Calculated properties

Formula  Symmetry  System  Functional  Remark  Result  measured
hexagonal ordered Mg0.5Zn0.5O  P-6m2, no. 187  under biaxial strain of -1% in the (0001) plane  DFT (PBEsol)  -  m_h* (harmonic average over directions) 1.001 m_e; VRH shear modulus G 50.68 GPa; VRH-averaged elastic modulus E 136.7 GPa; elastic stiffness c11 213.3 GPa; elastic stiffness c12 158.2 GPa  -
tetragonal LiPN2  I-42d, no. 122  at p = 20 GPa  DFT (r2SCAN)  -  m_h* (harmonic average over directions) 1.234 m_e  -
antifluorite Li2Se  Fm-3m  -  DFT (PBEsol)  -  m_h* (harmonic average over directions) 0.558 m_e; VRH shear modulus G 26.89 GPa; VRH-averaged elastic modulus E 64.29 GPa; elastic stiffness c11 68.30 GPa; elastic stiffness c12 18.61 GPa  -
zinc-blende BeS  F-43m, no. 216  -  PBE+D4  -  m_h* (harmonic average over directions) 0.460 m_e  -
rhombohedral NaAsCO  R3m, no. 160  -  DFT (PBEsol)  -  m_h* (harmonic average over directions) 1.439 m_e  -
cubic perovskite CsGeBr3  -  -  DFT (PBE)  -  m_h* (harmonic average over directions) 0.076 m_e  -
cubic ordered KBr0.25Cl0.75  Pm-3m, no. 221  -  r2SCAN+D3(BJ)  -  m_h* (harmonic average over directions) 1.576 m_e  -
fluorite CdF2  -  in the unit cell of CaF2  LDA (VWN)  -  m_h* (harmonic average over directions) 2.671 m_e  -
zinc-blende HfC  F-43m, no. 216  -  DFT (r2SCAN)  doubtful  m_h* (harmonic average over directions) 0.736 m_e  -
trigonal CaMg2As2  P-3m1, no. 164  -  DFT (LDA)  -  m_h* (harmonic average over directions) 0.229 m_e  -
rock-salt SrTe  -  at p = 2 GPa  DFT (PBEsol)  -  m_h* (harmonic average over directions) 0.317 m_e; VRH shear modulus G 24.26 GPa; VRH-averaged elastic modulus E 61.54 GPa; elastic stiffness c11 109.3 GPa; elastic stiffness c12 11.82 GPa  -
tetragonal ordered Sc0.25Ga0.25Al0.5N  P-42m, no. 111  -  DFT (PBEsol)  -  m_h* (harmonic average over directions) 2.663 m_e; VRH shear modulus G 76.76 GPa; VRH-averaged elastic modulus E 201.7 GPa; elastic stiffness c11 238.2 GPa; elastic stiffness c12 148.2 GPa  -
Cd3MgS4  P-4m2  -  r2SCAN+D3(BJ)  -  m_h* (harmonic average over directions) 0.459 m_e  -
rhombohedral ordered Mg0.5Cd0.5Se  R-3m, no. 166  in the unit cell of MgZnSe2  GLLB-SC  doubtful  m_h* (harmonic average over directions) 0.643 m_e  -
tetragonal ScAlP2  P-4m2, no. 115  -  DFT (PBE)  -  m_h* (harmonic average over directions) 0.950 m_e  -
α-alane (AlH3)  -  -  GLLB-SC  doubtful  m_h* (harmonic average over directions) 1.338 m_e  -
trigonal ordered In0.5Al0.5P  P3m1, no. 156  under biaxial strain of -1.5% in the (0001) plane  DFT (PBE)  -  m_h* (harmonic average over directions) 0.294 m_e; strain energy per atom 5.265 meV per atom; avg. in-plane stress (+ = tension) -2.422 GPa  -
tetragonal Li2CN2  I4/mmm, no. 139  -  rSCAN  -  m_h* (harmonic average over directions) 1.142 m_e  -
tetragonal ordered Ga0.5In0.5N  I-42d, no. 122  -  DFT (PBEsol)  -  m_h* (harmonic average over directions) 0.165 m_e  -
rutile SnO2  P42/mnm  -0.5% biaxial strain in the (001) plane  PBEsol+SOC  -  m_h* (harmonic average over directions) 1.372 m_e  -
zinc-blende CdTe  -  -  DFT (PBE)  -  m_h* (harmonic average over directions) 0.139 m_e  hole mass 0.72 mₑ (of the heavy hole)
hexagonal K3Sb  -  -  TASK  doubtful  m_h* (harmonic average over directions) 2.257 m_e  -
tetragonal KLiTe  P4/nmm, no. 129  at p = 2 GPa  DFT (PBEsol)  doubtful  m_h* (harmonic average over directions) 0.590 m_e  -
zinc-blende ZnTe  -  at p = 2 GPa  DFT (PBEsol)  -  m_h* (harmonic average over directions) 0.192 m_e; VRH shear modulus G 24.29 GPa; VRH-averaged elastic modulus E 64.29 GPa; elastic stiffness c11 81.18 GPa; elastic stiffness c12 50.35 GPa  ZnTe (F-43m) at ambient pressure: shear modulus 23.5 GPa, Young's modulus 61.1 GPa, C12 40.7 GPa (300 K); ZnTe (cubic, F-43m) at ambient pressure: C11 71.3 GPa; ZnTe (zincblende, F-43m) at ambient pressure: hole mass 0.68 m_e (300 K)